Calculated properties

monoclinic Br1 H1 K2 S1 (P2<sub>1</sub>/m), V<sub>S</sub>[0] defect, pure-element reservoirs, 40-atom supercell by r2SCAN -> formation energy 2.42 eV
clinoenstatite-type magnesium metagermanate, Sn<sub>Ge</sub> defect, site fraction 1/8 by HSE06 -> substitution energy E<sub>sub</sub> 1.35 eV
trigonal ordered Cd<sub>0.5</sub>Hg<sub>0.5</sub>S (11-20) surface (P3m1), 6.2 Å slab by HSE12s -> computed VBM–CBM gap 2.63 eV
L10 NiPt (P4/mmm) by LDA -> DOS within ~0.4 eV of E<sub>F</sub> 1.611 states/eV per atom, degree of spin polarisation around E<sub>F</sub> -27.27 %, maximum atom-resolved spin moment 0.620 μ_B [lab value: Ni0.5Pt0.5 (alloy, Fm-3m): ordered moment 0.28 μB (for Ni, magnetic diffuse neutron scattering)]
monoclinic Se10 Sn2 Ti2 Zr1 (C2/m), isolated sheet, 1L by rVV10 -> energy of cleavage 0.39 J/m2
tetragonal Ba1 Bi1 H1 Mg1 (P4/nmm) by HSE06 -> computed E<sub>g</sub> (direct) 1.579 eV
YbPb (P4/mmm) by MVS (remark: 4f levels left out) -> computed VBM–CBM gap 0.00 eV
hexagonal Al3 Ru1 Ti2 (10-10) surface (P6<sub>3</sub>/mmc), 8.8 Å slab by HISS+SOC -> DOS within ~0.2 eV of E<sub>F</sub> 0.619 states/eV per atom
trigonal Ag1 Cl6 K1 Os1 (P312), Se<sub>Cl</sub> defect, site fraction 1/18 by PBEsol -> computed largest E<sub>g</sub> near the Fermi energy 1.533 eV, computed HOMO-LUMO gap 0.000 eV
tetragonal Ru3 W1 (100) surface (I4/mmm), 5.7 Å slab by HSE06 -> work function φ 4.69 eV
monoclinic Se5 Si1 Y5 (100) surface (C2/m), 6.1 Å slab by SevenNet-l3i5 (machine-learned potential) -> surface energy 0.98 J/m2
rhombohedral K<sub>4</sub>CdCl<sub>6</sub> (potassium hexachlorocadmate) (R-3c), Hg<sub>Cd</sub> defect, site fraction 1/4 by PBEsol -> unit-cell parameter a 11.99 Å, unit-cell parameter c 14.79 Å, mean dopant-site bond length (CN = 6) 2.674 Å, atomic volume change ΔΩ/Ω<sub>0</sub> 0.209 %
cubic Al1 Fe1 Ru1 Ti1 (F-43m) by MACE-MPA-0 (machine-learned potential) (remark: without LO-TO splitting) -> highest Γ-point phonon frequency 327 cm⁻¹
trigonal Ag1 Al1 Co2 (P3m1) by r2SCAN -> DOS within ~0.2 eV of E<sub>F</sub> 0.436 states/eV per atom, Fermi velocity averaged over the Fermi surface 4.274 10⁵ m/s, degree of spin polarisation around E<sub>F</sub> -35.41 %, maximum atom-resolved spin moment 2.080 μ_B
monoclinic Bi2 F8 Fe1 (010) surface (C2/m), 3.7 Å slab by HISS -> computed VBM–CBM gap 4.20 eV
HfZr2TiS8 (Pm) by HISS (remark: doubtful) -> average electron effective mass 0.70 m0
rhombohedral Co3 Cu4 (11-20) surface (R3m), 5.0 Å slab by r2SCAN+rVV10 -> magnetic moment per atom 0.84 μ_B/atom
tetragonal Ag1 Cu4 (I4/mmm), Ni<sub>Cu</sub> defect (next to 12 Cu), site fraction 1/20 by HSE06 -> DOS within ~0.4 eV of E<sub>F</sub> 0.239 states/eV per atom
kesterite-type copper zinc germanium sulfide, Rh<sub>Cu</sub> defect (site 1 of 2), site fraction 1/10 by optB88-vdW -> net spin magnetisation per cell 2 μ_B, maximum atom-resolved spin moment 1.188 μ_B
monoclinic ordered Ta<sub>0.5</sub>Nb<sub>0.5</sub>As<sub>1.25</sub>P<sub>0.75</sub> (Cm) by r2SCAN -> unit-cell parameter a 9.199 Å, unit-cell edge length b 3.375 Å, unit-cell parameter c 13.47 Å
cubic Co1 Ru1 Sc2 (110) surface (Fm-3m), 4.4 Å slab by PBEsol -> work function φ 3.63 eV
trigonal Cd2 Mg1 S1 Se2 (P3m1) by PBEsol -> bulk elastic modulus 73 GPa
Ta2AgCuAl2 (Pm), Nb substituting for Ta (next to 2 Ag, 7 Al, 3 Cu and 4 Ta), 1 in 12 by HSE06 (remark: doubtful: the average over energy may be far from the value at the Fermi level itself, and can even change the other way) -> DOS within ~0.4 eV of E<sub>F</sub> 0.407 states/eV per atom
cubic Ag1 F6 Fr2 (Fm-3m) by PBEsol (remark: doubtful: the average over energy may be far from the value at the Fermi level itself, and can even change the other way) -> DOS within ~0.4 eV of E<sub>F</sub> 0.611 states/eV per atom